First-principles data

With PET-MAD-S 1.6 (machine-learned potential), we obtain for AlCTaZr [Cm] a bulk modulus K of 139 GPa. Calculations on Cd₅S₅SeZn [P3m1] with Stillinger-Weber (force field) yield a lowest ω_opt(Γ) (< 0 if imaginary) of 43.95 1/cm. With LDA (VWN)+SOC, we obtain for L12 CdPt₃ (with the lattice vectors of Pt₃In) (remark: doubtful) a N(E) within ~0.2 eV of EF of 0.921 states/eV per atom and an average Fermi velocity of 3.524 10⁵ m/s. With HISS, we obtain for Ag₃KSe₄Zr [P-43m] a bulk modulus K of 28 GPa. With r²SCAN, we obtain for CaIr₂Zr₂ [I4/mmm] (-3% (001) biaxial strain) a lowest ω_opt(Γ) (< 0 if imaginary) of 100.3 1/cm. With r²SCAN, we obtain for GaIrRuTi [F-43m] a ΔEf of -0.9 eV per atom. With r²SCAN, we obtain for Sr3CaO4 [Cmmm] a total (electronic + ionic) dielectric constant of 18. With r²SCAN, we obtain for AlCu₂Pt₂ [I4/mmm] a ΔEf of -0.6 eV per atom. With LDA, we obtain for AlIn₃Te₄ [I422] (remark: doubtful: the cell and its end members may not have kept one structure) an enthalpy of mixing ΔH_mix from the I4/mcm end members InTe and AlTe of 85.64 meV/atom. Calculations on Ba2Ru4Ge2AsP [Amm2] with r²SCAN yield a N(E) within ~0.4 eV of EF of 0.468 states/eV per atom and a maximum zone-centre vibrational frequency of the computational cell of 395.0 1/cm. With LDA, we obtain for IrMoNb₂Ru₄ [P4/mmm] a mean atomic volume of 14 Å³/atom. Calculations on Hf₂OSi [P6₃/mmc] ((0001) biaxial strain, ε∥ = +1.5%, ε⊥ = 0) with PET-OMat-S (machine-learned potential) yield an E_strain of 6.671 meV/atom and a mean in-plane stress σ∥ (positive = tensile) of 4.644 GPa. With rVV10, we obtain for SnTe₂ [R-3m] (with the lattice vectors of ZrTe₂) a lowest ω_opt(Γ) (< 0 if imaginary) of 20.02 1/cm. Calculations on Al₂GaN₃ [Cc] with r²SCAN yield a mean atomic volume of 11 Å³/atom. Calculations on CrF₆GeIn [P3] with r2SCAN+rVV10 (remark: doubtful) yield a bulk modulus K of 21 GPa. Calculations on CuP₃Si₂ [Imm2] with r2SCANh+SOC yield a calculated Eg (direct) of 0.334 eV. Calculations on CaCoGeSi2 [I4mm] with HSE (remark: without LO-TO splitting) yield an ω_max(Γ) of 400 1/cm. Calculations on Ga₃Sb₃Se₂Te₄ [P-1] with r²SCAN yield a Hill-averaged shear modulus GH of 28.25 GPa, an isotropic Young's modulus in the Voigt–Reuss–Hill (VRH) scheme of 67.74 GPa, a Hill-averaged Poisson ratio of 0.199, a vL (polycrystal) of 3.497 km s⁻¹, a polycrystalline shear wave velocity of 2.144 km s⁻¹ and a Debye temperature from elastic wave velocities of 232.1 K. With LDA, we obtain for Cu₂HgPbS₄ [I-42m] (at 3 gigapascals) a calculated bandgap energy of 0.0 eV. With GGA-PBEsol, we obtain for FeNi2MgN [P4/mmm] a bulk modulus K of 188 GPa. With GGA-PBEsol, we obtain for N₂NbV [Imm2] (ε_[001] = +2.4%, uniaxial) a unit cell dimension a of 2.824 angstrom, a lattice constant b of 5.476 angstrom, a c lattice constant of 5.022 angstrom, a density ρ of 7.348 g/cm³, an average nearest-neighbor distance ⟨dNN⟩ of 2.119 angstrom and a shortest Nb nearest-neighbour distance of 2.140 angstrom. Calculations on HfTaCu [P4/nmm] with HSE12 yield a mean atomic volume of 17 Å³/atom. Experiment gives unstrained AlN (hexagonal, P63mc) a band gap of 5.9 eV (293 K). With HSE, we obtain for wurtzite AlN (-0.75% (11-20) biaxial strain) a calculated Eg (direct) of 5.680 eV. Calculations on Bi₂Hf₃P₂Ti [P3m1] with r²SCAN yield a ΔEf of -0.9 eV per atom. Measurements on LuO4V (I41/amd) find a band gap of 3.87 eV (luminescence excitation spectra). With PBEsol+U, we obtain for LuO₄V [Cmcm] a calculated bandgap energy of 3.4 eV. Calculations on Cd₂PbRb₂Se₄ [C2/m] (ε_[010] = +3%, uniaxial) with GGA-PBEsol yield a mean atomic volume of 31 Å³/atom. With PET-OMat-S (machine-learned potential), we obtain for Pb₅SSe₂Te₂ [R3m] (remark: without LO-TO splitting) an ω_max(Γ) of 187 1/cm. Calculations on GeMgS₄Zn [I-4] with HSE yield a CBM effective mass of 0.30 m0. With LDA, we obtain for GaNPSb [P3m1] an elastic stiffness coefficient c33 of 114.4 GPa, an elastic stiffness coefficient c44 of 15.90 GPa, a Hill-averaged Poisson ratio of 0.338, a vL (polycrystal) of 4.370 km s⁻¹, a polycrystalline shear wave velocity of 2.163 km s⁻¹ and a Debye temperature from elastic wave velocities of 273.3 K. With GGA-PBEsol, we obtain for Cu₂GeS₃ [Imm2] (ε_[010] = -2.25%, uniaxial) (remark: without LO-TO splitting) an ω_max(Γ) of 397 1/cm. With r2SCAN+SOC, we obtain for Cu₂HfY [P4/mmm] a calculated bandgap energy of 0.0 eV. With vdW-DF-cx, we obtain for monoclinic NiP2 [C2/c] (-1.5% biaxial strain in the (010) plane) an E_strain of 5.688 meV/atom and a mean in-plane stress σ∥ (positive = tensile) of -4.282 GPa.